Simulation summary

crystal, symmetry, case, functional, remark, result, experiment
orthorhombic Fe7Ni5, "Cmmm, #65", neutral iron vacancy (V_Fe), r2SCAN, -, change of the net moment by a vacancy -2.69 μB, -
rhombohedral Ga2Nd2Se(01-15), "R-3m, #166", -, r2SCAN, -, adsorption energy of whole H2 in r2SCAN -0.17 eV, -
triclinic FeSb3C8N8H20F24, "P1, #1", -, HSE06+D3, -, calculated band gap 3.92 eV, -
monoclinic GeO5SnSr, "C2/c, #15", -, r2SCAN+rVV10, -, calculated band gap 3.33 eV, -
Ag8Hg3Ge4MoO16, C2, (100) surface, r2SCAN, perhaps lowered by a distortion, surface energy 0.36 J/m², -
orthorhombic MgNb2O6(010), "Pbcn, #60", -, band alignment in G0W0 (on r2SCAN's bands), about 0.7 eV less on a face of like energy, ionisation energy by G0W0 8.79 eV; electron affinity by G0W0 3.22 eV, -
tetragonal Fe3GaNi4(112), "I4/mmm, #139", -, r2SCAN, -, work function 4.26 eV, -
cubic Ca3NPd, "Pm-3m, #221", -, r2SCAN+rVV10, -, bulk modulus 62 GPa, -
tetragonal Bi4GaIn3, "I-42m, #121", -, HSE06, -, calculated band gap 0.00 eV, -
tetragonal Heusler FeRh2Sn, -, -, r2SCAN, -, density 10.56 g/cm³; energy above competing phases -20 meV/atom; cohesive energy 5.06 eV/atom; states at Fermi level 0.26 per eV per atom, -
cubic PtW(111), "Fd-3m, #227", -, RPBE, -, adsorption energy of whole N2 in RPBE -0.59 eV, -
Pb16Zr15WO48, P1, -, r2SCAN, -, net magnetic moment 0.00 μB per atom, -
BaNb2O6, Pmma, -, HSE06, -, calculated band gap 3.29 eV, "BaNb2O6 (C2221): band gap 3.84 eV (powder, diffuse reflectance)"
Mn6Fe7, C2/m, -, "a learned potential, on slabs that it relaxed and DFT didn't", -, "mean surface energy of the equilibrium shape, from slabs that a learned potential relaxed and DFT didn't 2.451 J/m²; share of the equilibrium shape on its main form of face, from slabs that a learned potential relaxed and DFT didn't 11 %; flatness of the equilibrium shape, from slabs that a learned potential relaxed and DFT didn't 1.02; elongation of the equilibrium shape, from slabs that a learned potential relaxed and DFT didn't 1.01; sphericity of the equilibrium shape, from slabs that a learned potential relaxed and DFT didn't 0.96", -
cinnabar-type HgTe, -, -, HSE06, -, calculated band gap 0.88 eV, HgTe (F-43m): band gap 0.0 eV (300 K)
Ca8La8Co7PdNb8O48, P1, -, r2SCAN+U, -, density 5.74 g/cm³; energy above competing phases 21 meV/atom, -